DFT results

Li-Au-Ga compound Li2AuGa (F-43m, cubic), (110) slab, 8.7 Å slab
functional: GGA-PBEsol
E_vac − EF: 3.92 eV

Zr3CN (R-3, rhombohedral), (0001) slab, 21.1 Å slab
functional: GGA-PBE
E_vac − EF: 4.20 eV

Ni-Zn-Al compound NiZnAl4 (I422, tetragonal), (100) slab, 15.1 Å slab
functional: LDA
E_vac − EF: 4.47 eV

yttrium platinum antimonide (F-43m, cubic), (110) slab, 11.5 Å slab
functional: HSE06
remark: doubtful: the step to a band edge, which was taken from another method's bands, may not hold here
E_vac − EF: 3.71 eV

sulfur (Cmmm, orthorhombic), (001) slab, 12.9 Å slab
functional: GGA-PBE
E_vac − EF: 4.63 eV
measured: S (Fddd): work function = 5.4 eV

B1 scandium antimonide, (001) slab, 14.7 Å slab
functional: GGA-PBE
E_vac − EF: 4.29 eV

Zr-Cu-Sn compound ZrCuSn2 (P4/nmm, tetragonal), (100) slab, 4.1 Å slab
functional: GGA-PBEsol
E_vac − EF: 4.28 eV

PtNiGe2 (platinum nickel germanide) (Pmc2_1, orthorhombic), (010) slab, 6.0 Å slab
functional: GGA-PBE
E_vac − EF: 4.70 eV

CaNi2P2 (calcium nickel phosphide) (I4/mmm, tetragonal), (100) slab, 5.8 Å slab
functional: GGA-PBE
E_vac − EF: 3.94 eV

MoPt2-type VNi2, (110) slab, 10.2 Å slab
functional: GGA-PBEsol
E_vac − EF: 4.97 eV

ordered MoS0.25Se0.25Te1.5, V_Te^{×} (site 3 of 6) in a sheet, 24-atom host supercell
functional: GGA-PBE
remark: doubtful
E_vac − EF: 4.73 eV

HfZrTaSe6 (hafnium zirconium tantalum selenide) (Cm, monoclinic), freestanding sheet, 2-layer
functional: PBE+D3(BJ)
E_vac − EF: 4.97 eV

Nb3Se2S4 (P1, triclinic), freestanding sheet, layer count 1
functional: GGA-PBE
E_vac − EF: 5.86 eV

thallium (P6_3/mmc, hexagonal), (11-20) slab, 8.6 Å slab
functional: WC
E_vac − EF: 3.58 eV
measured: Tl (P63/mmc): work function = 3.8 eV (photoelectric)

niobium, (001)-cut slab, ≈10-Å-thick layer
functional: GGA-PBE
E_vac − EF: 3.60 eV

Ga2CO (P3m1), (11-20) surface, 10.0 Å film
functional: GGA-PBE
E_vac − EF: 4.94 eV

IrNiSi2 (iridium nickel silicide) (Pmc2_1, orthorhombic), (010) slab, 6.0 Å slab
functional: GGA-PBE
E_vac − EF: 4.80 eV

rock-salt YBi (Fm-3m), (110) surface, 8.8 Å film
functional: vdW-DF-cx
E_vac − EF: 3.62 eV

Cu, (001) film, about 14 Å thick, with Co for the outermost Cu
functional: GGA-PBEsol
E_vac − EF: 4.96 eV

Ag3Sb (silver antimonide) (Pmmn, orthorhombic), (100) slab, 9.6 Å slab
functional: GGA-PBE
E_vac − EF: 4.34 eV

Fe5PtNi4 (P4/mmm), (110) surface, 3.6 Å film
functional: GGA-PBEsol
E_vac − EF: 4.82 eV

tantalum disulfide (R-3m, rhombohedral), freestanding sheet, layer count 1
functional: rSCAN
E_vac − EF: 5.19 eV
measured: TaS2 (P63/mmc): work function = 5.6 eV

TiMoGe2 (titanium molybdenum germanide) (P-6m2, hexagonal), (010) slab, 7.6 Å slab
functional: GGA-PBE
E_vac − EF: 3.99 eV

ordered W0.5Mo0.5O2 (Cmmm, orthorhombic), (010) slab, 7.0 Å slab
functional: r²SCAN
E_vac − EF: 5.46 eV